| compound | space group | case | theory | remark | result | measured |
|---|---|---|---|---|---|---|
| SrCaMgAsSb | Cmc21, orthorhombic | - | GGA-PBEsol | - | formation energy -1.01 eV/atom | - |
| CaGe3S4 | Pm | +2.4% biaxial strain in the (010) plane, other dimensions held | r2SCANh | - | calculated band gap 1.25 eV | - |
| V | Pm-3n | - | GGA-PBEsol | - | Poisson's ratio (Hill average) 0.417; longitudinal speed of sound in a polycrystal 6.158 km/s; transverse speed of sound in a polycrystal 2.326 km/s; elastic Debye temperature 332.3 K | V (Im-3m): Poisson's ratio = 0.365 (isotropic), longitudinal speed of sound = 6 km/s (polycrystal, 293 K), transverse speed of sound = 2.69 km/s, Debye temperature = 382 K (from the low-temperature heat capacity) |
| MoRu | Pmma, orthorhombic | - | DFT-LDA | doubtful | mean Fermi velocity 3.701 10⁵ m/s | - |
| Sr2CrNbO6 | C2/m, monoclinic | - | GGA-PBEsol | not the ground state; without LO-TO splitting | highest zone-center phonon 804 cm-1 | - |
| 2H-ScCuO2 | P63/mmc, hexagonal | -3% strain along the [1-100] axis, no transverse cell relaxation | GGA-PBEsol | - | static dielectric constant 12.9 | - |
| NbNi4 | I4/m, tetragonal | constrained to the NbPt4 lattice | HSE | - | density of states within about 0.2 eV of the Fermi level 0.664 states/eV per atom | - |
| ZrCuSn | P63mc, hexagonal | +1.5% (0001) biaxial strain, out-of-plane dimension fixed | PET-OMAD-S (machine-learned potential) | - | lowest optical phonon at the zone centre (negative if imaginary) 98.19 cm⁻¹ | - |
| In2Al5As4Bi3 | R3m | -1.6% uniaxial strain along [1-100] | HISS | - | energy relative to the unstrained cell 2.082 meV/atom; uniaxial stress, positive in tension -1.455 GPa | - |
| magnesium tin nitride (MgSnN2) | I-42d, tetragonal | ε_[100] = +2%, uniaxial | r²SCAN | - | volume 14.0 Å³/atom | - |
| CdHg2ZnS4 | Amm2, orthorhombic | - | r²SCAN | - | electron effective mass 0.09 m_e | - |
| Na5CuO4 | C2/m, monoclinic | - | PBEsol+U+D3(BJ) | doubtful | hole mass (harmonic mean over directions) 7.157 m_e | - |
| InAlTe2 | C2/m, monoclinic | - | HSEsol | - | density of states within about 0.4 eV of the Fermi level 0.178 states/eV per atom | - |
| AcCuTeO6 | P312, trigonal | - | MACE-MPA-0 (machine-learned potential) | - | bulk modulus 112 GPa | - |
| zinc-blende magnesium selenide | - | +0.8% (001) biaxial strain | r²SCAN | - | density 3.260 g/cm³; mean distance to the nearest neighbour 2.576 Å; shortest distance from Se to its first shell of neighbours 2.576 Å; longest distance from Se to its first shell of neighbours 2.576 Å; strain normal to the (001) plane -1.114 % | unstrained MgSe (cubic): density = 4.2 g/cm³ |
| Mg3Zn2O5 | R-3m, rhombohedral | +1.6% (0001) biaxial strain, out-of-plane dimension fixed | rigid-ion Morse (force field) | - | energy relative to the unstrained cell 6.081 meV/atom; mean in-plane stress, positive in tension 6.277 GPa | - |